Computed values

Formula	Symmetry	System	Theory	Remark	Result	expt.
orthorhombic RbK3SeTe4	Imm2	biaxially strained by -1.5% in the (001) plane, cell otherwise fixed	PBE	doubtful	longest distance from Rb to its first shell of neighbours 3.755 Å	-
trigonal ordered Mg0.5Zn0.5O	P3m1	(0001) in-plane biaxial strain of -1.5%	r2SCAN	doubtful: it includes the strain energy of another functional's geometry	energy relative to the unstrained cell -2.253 meV/atom	-
tetragonal Al4Ni3Pt	P4/mmm	+3.6% [001]/[110] shear strain	PET-MAD-S 1.6 (machine-learned potential)	-	energy relative to the unstrained cell 5.550 meV/atom; shear stress 3.946 GPa	-
hexagonal WNbTe4	P-6m2	-	PBE	doubtful: it includes the strain energy of another functional's geometry	formation energy -0.29 eV per atom	-
cubic aluminum nitride	F-43m	-	PBE	-	formation energy -1.39 eV per atom	AlN (P63mc): formation enthalpy -318 kJ/mol (298 K, Kubaschewski thermochemical tables)
tetragonal Al2Y3	P42/mnm	uniaxial strain ∥ [001]: +1.2%	PBE	-	lattice constant a 8.217 Å; lattice constant c 7.722 Å; density 4.085 g/cm³; mean distance to the nearest neighbour 3.002 Å; shortest distance from Y to its first shell of neighbours 3.071 Å; longest distance from Y to its first shell of neighbours 3.903 Å	unstrained Al2Y3 (P42/mnm): a = 8.239, c = 7.648 Å; unstrained Al2Y3 (phase not stated): density 4.101 g/cm³ (X-ray density)
GeSi2C2Sn	Imm2	-	optB88-vdW	-	density of states within about 0.2 eV of the Fermi level 0.259 states/eV per atom	-
rhombohedral SbFeO3	R3m	-	PBEsol	not the ground state	largest spin moment on one atom 2.941 μB	-
rock-salt tin monosulfide	Fm-3m	-	PBE	-	bulk modulus 54 GPa	SnS (Pnma): bulk modulus 36.6 GPa (synchrotron powder XRD under pressure)
orthorhombic ordered Sn0.25Si0.75O2	Fmm2	external pressure of 2 GPa	PBE	-	lattice constant a 5.456 Å; lattice constant b 13.05 Å; lattice constant c 13.55 Å; density 2.279 g/cm³; mean distance to the nearest neighbour 1.642 Å; shortest distance from O to its first shell of neighbours 1.604 Å	-
trigonal Sn2CuAu	P-3m1	-	PBE	without LO-TO splitting	highest zone-center phonon frequency 207 cm⁻¹	-
GeSi7	Cmm2	at 1.5 GPa	HSE06	-	calculated band gap 0.76 eV	-
trigonal Nb2Ta2CN3	P3m1	-	LDA	-	density of states within about 0.2 eV of the Fermi level 0.267 states/eV per atom	-
TiO2-II	Pbcn	+1.5% biaxial strain in the (100) plane	PBE	-	lattice constant a 4.515 Å; lattice constant b 5.659 Å; lattice constant c 5.005 Å; density 4.149 g/cm³; mean distance to the nearest neighbour 1.881 Å; shortest distance from O to its first shell of neighbours 1.881 Å	TiO2 (Pbcn): a = 4.531, b = 5.501, c = 4.906 Å (powder, on the paper's own axes); unstrained TiO2 (α-PbO2 type, orthorhombic, Pbcn): density 4350 kg/m³ (theoretical (X-ray) density)
rhombohedral Nb2Ta2Ti3N7	R3m	external pressure of 6 GPa	PBE	-	density of states within about 0.4 eV of the Fermi level 0.424 states/eV per atom	-
MoP	P-6m2	-	PBE+SOC	-	density of states within about 0.2 eV of the Fermi level 0.409 states/eV per atom; mean Fermi velocity 5.931 10⁵ m/s	-
monoclinic ordered Ge0.375Si0.625	Pm	-2.4% [100] uniaxial strain, lateral dimensions fixed	HSEsol	-	calculated smallest direct gap 0.516 eV	-
PtNi2Al3	Fmm2	-1.2% uniaxial strain along [100]	optB88-vdW	-	density of states within about 0.2 eV of the Fermi level 0.400 states/eV per atom	-
orthorhombic Ni5Pt4Fe3	Amm2	-	PET-OMat-S (machine-learned potential)	-	bulk modulus 149 GPa	-
La2PbS4	I-42d	-	PET-MAD-S 1.6+D3(BJ) (machine-learned potential)	-	volume 24.0 Å³ per atom	-
CdSnSe2	P4mm	-	r²SCAN+rVV10	-	lattice constant a 5.212 Å; lattice constant c 4.006 Å; density 5.936 g/cm³; mean distance to the nearest neighbour 2.741 Å	-
orthorhombic Sn2Zn3Pt3	Pmm2	uniaxial strain ∥ [100]: -1%	PBEsol	-	volume 16.3 Å³ per atom	-
rhombohedral ordered In0.5Al0.5P0.5Sb0.5	R3m	(0001) in-plane biaxial strain of +1%	r²SCAN+D3(BJ)	-	energy relative to the unstrained cell 2.185 meV/atom; mean in-plane stress, positive in tension 1.316 GPa	-
rhombohedral Co3Ge2S2	R-3m	uniaxial strain ∥ [0001]: -1.2%	PBEsol	-	mean transverse strain 0.361 %	-
hexagonal MnBe3NaF9	P-6c2	-	PBE+U	-	calculated gap between filled and empty bands at the mesh's k-points, which can be wider than the band gap (0 if under 0.1 eV) 4.95 eV	-
InGaAlN3	P3m1	-	PBE	-	lattice constant a 3.292 Å; lattice constant c 8.160 Å; density 5.498 g/cm³; mean distance to the nearest neighbour 1.967 Å; shortest distance from Ga to its first shell of neighbours 1.976 Å; longest distance from Ga to its first shell of neighbours 2.007 Å	-
delafossite RhCuO2	R-3m	uniaxial strain ∥ [1-100]: -1.6%	optB88-vdW	-	calculated band gap 0.75 eV	RhCuO2 (R-3m): optical gap 1.9 eV (roughly, at an unstated temperature, by diffuse reflectance, on a powder)
tetragonal PtRuMn6N2	P4/mmm	biaxially strained by +2% in the (110) plane, cell otherwise fixed	PBE	doubtful	calculated band gap 0.00 eV	-
orthorhombic Hf2BiKO6	Amm2	-	PBEsol	-	hole mass (harmonic mean over directions) 1.711 m_e	-
trigonal ordered CdS0.125Se0.5Te0.375	P3m1	-	Stillinger-Weber (force field)	without LO-TO splitting	highest zone-center phonon frequency 344 cm⁻¹	-
hexagonal yttrium orthoaluminate	P63/mmc	-	MACE-MPA-0+D3(BJ) (machine-learned potential)	-	bulk modulus 177 GPa	YAlO3 (Pnma): bulk modulus 192 GPa
InGaSe2	P63mc	-	SevenNet-l3i5+D3(BJ) (machine-learned potential)	-	bulk modulus 31 GPa	-